According to HSE06, CsLiTeO4 [I-4] has an E_form of -1.45 eV/atom.

According to PBE, MnF2 [Fd-3m] has a site magnetic moment (max.) of 3.94 μB, a μ_0M of 0.00 T and an energy of the lowest non-ferromagnetic order relative to the ferromagnetic state of -85 meV per magnetic atom. Measurements on MnF2 (P42/mnm) find an ordered moment of 5.12 μB (for Mn, neutron powder diffraction).

At the r2SCAN level, AgScS2 [R3m] shows a r2SCAN electronic dielectric constant of 7.44.

At the r2SCAN+rVV10 level, Na2SiO3 [Cmc2_1] shows a G of 37 GPa and a Young's modulus (Y) of 95 GPa.

At the r2SCAN+rVV10 level, Cs2NiI6 [Fm-3m] shows a magnetization M of 0.00 μB/atom.

At the r2SCAN+rVV10 level, NbVO3(OH) [P1] shows an E_form of -2.41 eV/atom.

According to PBE, YPtIn [Pnma] has a D_calc of 9.95 g/cm³, an energy relative to the most stable decomposition products of 29 meV atom⁻¹, a cohesive energy of the solid of 4.99 eV/atom and a density of states at the Fermi energy of 0.52 per eV per atom.

At the PBEsol level, Ti5FeGe2 [Cmcm] shows an E_form of -0.55 eV/atom.

At the r2SCAN level, Pt4B [Pmma] shows a cell volume per atom of 14.5 Å3/atom.

According to r2SCAN, Hf5CuGe3 [P6_3/mcm] has an E_form of -0.60 eV/atom.

At the r2SCAN+U level, AgMn(SO4)2 [C2/m] shows a magnetization M of 0.33 μB/atom.

According to DD-r2SCANH with spin-orbit coupling, Lu2Th2O7 [Fd-3m] has a DD-r2SCANH minimum direct gap minus fundamental gap of 0.00 eV.